Calculated properties

- AlNi4 [C2/m, no. 12], Si(Al), 1 of 6 replaced: HSE06 substitution energy -0.1 eV
- BiCd2O6Sb [R3, no. 146]: PBEsol static dielectric constant ε0 21
- CsAgPSe3 [P21/c], Sb substituting for P, 1 in 4: r²SCANh computed largest energy gap near the Fermi level 2.092 eV, computed energy gap between occupied and unoccupied states 2.092 eV [measured: undoped CsAgPSe3 (P21/c): band gap 2.55 eV (powder, 295 K, diffuse reflectance)]
- BiO2Y2 [I4/mmm, no. 139], Hf(Y), with 25% hafnium: TM (remark: doubtful: the average over energy may be far from the value at the Fermi level itself, and can even change the other way) density of states within about 0.4 eV of the Fermi energy 0.214 states/eV per atom